## PdTi2 (space group #139), on the lattice of Hf2Pd
PBE results
mean density of states in a window of roughly ±0.2 eV centred on EF: 0.930 states/eV per atom
average band velocity magnitude at EF: 2.986 10⁵ m/s
Drude plasma energy ħω_p averaged over directions: 3.743 eV
Drude ħω_p (ab-plane component): 3.843 eV
free-carrier plasma energy in the c direction: 3.533 eV
orientation-averaged ρλ product: 12.64 10⁻¹⁶ Ω m²

## CoIr2Ru2 (space group #160)
BLYP results
mean density of states in a window of roughly ±0.2 eV centred on EF: 1.118 states/eV per atom
spin polarization near the Fermi level: -9.13 %
highest spin magnetic moment among all atomic sites: 1.288 Bohr magnetons

## YLa5O9 (space group #156), -2.4% biaxial strain in the (0001) plane
MACE-MPA-0+D3(BJ) (machine-learned potential) results
mean atomic volume: 15.4 Å³ per atom

## HgPb3Se4 (space group #166)
GFN1-xTB (tight binding) results
remark: doubtful: the cell is unstable against strain in DFT
single-crystal elastic constant C44: 72.96 GPa
Poisson's ratio (Hill): 0.300
polycrystalline P-wave velocity: 3.888 km s⁻¹
isotropic aggregate VS: 2.080 km s⁻¹
elastic-constant Debye temperature TD: 235.9 K

## Cu2SbBr (space group #156), at 1 GPa
PBE+D3(BJ) results
mean density of states in a window of roughly ±0.4 eV centred on EF: 0.399 states/eV per atom

## hafnium orthosilicate (space group #187), -4.5% biaxial strain in the (0001) plane
PBEsol results
conduction-band effective mass: 0.69 m_e

## CuAu-I ordered In0.5Ga0.5As, +3% uniaxial strain along [110]
PET-MAD-S 1.6 (machine-learned potential) results
mean atomic volume: 25.8 Å³ per atom

## TaMo (space group Cmmm), +2.4% shear strain between [100] and [010]
EAM (force field) results
remark: without LO-TO splitting
ω_max(Γ): 224 1/cm

## Al2PtCo (space group #123)
PBEsol results
mean density of states in a window of roughly ±0.2 eV centred on EF: 0.369 states/eV per atom
average band velocity magnitude at EF: 5.527 10⁵ m/s
spin polarization near the Fermi level: 8.63 %
VRH shear modulus G: 68.40 GPa
E_Hill: 183.6 GPa
single-crystal elastic constant C11: 227.3 GPa

## NbScN2O (space group #65)
HSEsol results
theoretical energy gap: 2.16 eV

## PbMg3Se2Te2 (space group Cm)
PW91 results
harmonic average of the effective mass of holes over crystal directions: 0.686 m_e

## cubic perovskite cesium lead trichloride
PBEsol results
mean atomic volume: 35.3 Å³ per atom
measured: volume 35.22 Å³/atom (diffraction)

## wurtzite gallium antimonide, at 3 GPa
PBEsol results
a-axis length: 4.232 Å
c: 6.979 Å
ρ: 5.875 g/cm^3
mean distance to the closest neighbouring atom: 2.597 Å
min. Sb–1NN distance: 2.597 Å
maximum first-shell bond length around antimony: 2.608 Å
measured: GaSb (cubic, F-43m) at ambient pressure: density 5.61 g/cm³

## ilmenite-type NiMnO3, +3% uniaxial strain along [1-100]
PBE results
remark: not the ground state
a-axis length: 5.060 Å
c: 13.53 Å
ρ: 5.474 g/cm^3
mean distance to the closest neighbouring atom: 1.940 Å
min. Mn–1NN distance: 1.916 Å
maximum first-shell bond length around manganese: 1.965 Å
measured: unstrained NiMnO3 (ilmenite, R-3): a = 4.905, c = 13.582 Å

## perovskite KCoF3 (space group Pm-3m), on the lattice of KCrF3
PBE results
mean density of states in a window of roughly ±0.2 eV centred on EF: 0.998 states/eV per atom
spin polarization near the Fermi level: -100 %
highest spin magnetic moment among all atomic sites: 2.818 Bohr magnetons
measured: unstrained KCoF3 (Pm-3m): ordered moment 3.33 μB (powder, for Co, neutron diffraction)

## rock salt mercuric telluride (space group #225), at 0.5 GPa
WC results
mean atomic volume: 26.9 Å³ per atom
measured: HgTe (F-43m) at ambient pressure: volume 33.70 Å³/atom (diffraction)

## ordered SnS0.5Se0.5, 2D form
r2SCAN results
remark: doubtful: it relaxed to a cell whose proportions differ from the given one's by over 8%
theoretical direct band gap: 1.937 eV

## CdZn2Se3 (space group P3m1)
PBE+D3 results
conduction-band effective mass: 0.08 m_e

## TaW3CN3 (space group P3m1)
PBEsol results
heat of formation: -0.50 eV per atom

## ordered SrTe0.75Se0.25 (space group #221)
SevenNet-l3i5 (machine-learned potential) results
heat of formation: -1.80 eV per atom

## B6N5Sb (space group #8)
rev-vdW-DF2 results
mean atomic volume: 12.4 Å³ per atom

## YLi2 (space group #227)
WC results
theoretical energy gap: 0.00 eV

## Hf2LaKO6 (space group #25)
LDA results
theoretical energy gap: 3.44 eV

## CuMgP (space group #62), +3% shear strain between [100] and [001]
PBEsol results
energy difference ΔE with respect to the unstrained lattice: 2.390 meV per atom
τ: 1.762 GPa